First-principles data

* LaTiBN in P4/nmm: DFT-r2SCAN volume 15.4 Å³/atom
* Li2Be2PBi in P4mm: PET-OMAD-S (machine-learned potential) shear modulus (Hill average) 21.28 GPa, Young's modulus (Hill average) 55.72 GPa, elastic constant C11 104.1 GPa, elastic constant C12 30.41 GPa, elastic constant C13 24.44 GPa, elastic constant C33 76.84 GPa
* In₃P₂Sb in I4̄m2, tetragonal, at 1 GPa: B3LYP calculated band gap 0.93 eV
* CaMgZn2Al in I-4m2: SOGGA (remark: without LO-TO splitting) top optical phonon 282 cm-1
* SiSe₂ (silicon diselenide) in I4̄2d, tetragonal: PET-OMAD-S (machine-learned potential) volume 25.4 Å³/atom; vs experimental value: SiSe2 (Ibam): volume 28.28 Å³/atom (diffraction)
* Lu₂Mn₃NiSi₄ in C222, orthorhombic: MACE-MPA-0 (machine-learned potential) shear modulus (Hill average) 65.73 GPa, Young's modulus (Hill average) 166.3 GPa, Poisson's ratio (Hill average) 0.265, longitudinal speed of sound in a polycrystal 5.231 km/s, transverse speed of sound in a polycrystal 2.958 km/s, elastic Debye temperature 395.7 K
* tetragonal BaNi₂As₂ in I4/mmm, tetragonal: DFT-HSE06 (remark: doubtful: it includes the strain energy of another functional's geometry) energy of formation -0.71 eV/atom
* ordered Al₀.₅In₀.₅GaNAs in Pm, monoclinic: DFT-r2SCAN volume 17.3 Å³/atom
* Sr₂AgAs in R3̄m, rhombohedral, on the lattice of Sr2AgP: TPSSh calculated band gap 0.72 eV
* LaAu₂Pb₂ in I4/mmm, tetragonal: DFT-r2SCAN (remark: without LO-TO splitting) top optical phonon 140 cm-1
* HfTiSi in I4/mmm, tetragonal: mBEEF density of states within about 0.2 eV of the Fermi level 0.846 states/eV per atom
* Cd₃S₂Se in Imm2, orthorhombic: DFT-PBEsol (remark: without LO-TO splitting) top optical phonon 285 cm-1
* cubic gallium nitride, -2.4% biaxial strain in the (001) plane: DFT-r2SCAN volume 11.2 Å³/atom; vs experimental value: unstrained GaN (P63mc): volume 11.52 Å³/atom (diffraction)
* ZrSnO₄ in I4₁md, tetragonal: M06-SX calculated band gap 4.73 eV
* HfInSeS in R3m: optB88-vdW (remark: doubtful: it includes the strain energy of another functional's geometry) energy of formation -1.15 eV/atom
* Na₂LaO₆I in R3̄, rhombohedral: MACE-MPA-0 (machine-learned potential) energy of formation -1.83 eV/atom
* SrCu₂GeSi in I4mm, tetragonal: MS-PBEl density of states within about 0.2 eV of the Fermi level 0.310 states/eV per atom
* RbSrCO₃F in P6̄m2, hexagonal, +2% biaxial strain in the (10-10) plane: DFT-PBEsol energy relative to the unstrained cell 3.674 meV/atom, mean in-plane stress, positive in tension 1.713 GPa
* Ca₂Sn₃O₈ in C2/m, monoclinic, -2% uniaxial strain along [010]: DD-r2SCANH calculated band gap 5.87 eV
* ordered Zn₂AsI₀.₅Br₀.₅ in I4̄, tetragonal, -0.8% biaxial strain in the (100) plane: evGW0@r2SCAN calculated smallest direct gap 2.500 eV
* Si₃C in C2/m, monoclinic, +1.5% biaxial strain in the (001) plane: DFT-PBEsol calculated band gap 0.00 eV
* Li₇O₂I₃ in I4/mmm, tetragonal: r2SCAN+D4 mean electron mass 0.80 m_e
* In₃Ga₃Sb₅As in P3m1, trigonal: PET-OMat-S (machine-learned potential) lowest optical phonon at the zone centre (negative if imaginary) 23.88 cm⁻¹, mean lattice thermal conductivity at 300 K 7.319 W/(m K), lattice thermal conductivity across the c axis at 300 K 7.829 W/(m K), lattice thermal conductivity along the c axis at 300 K 6.298 W/(m K), mean lattice thermal conductivity at 300 K with a single isotope of each element 7.370 W/(m K)
* MnNi₂SnN in P4/mmm, tetragonal: SevenNet-l3i5 (machine-learned potential) volume 12.1 Å³/atom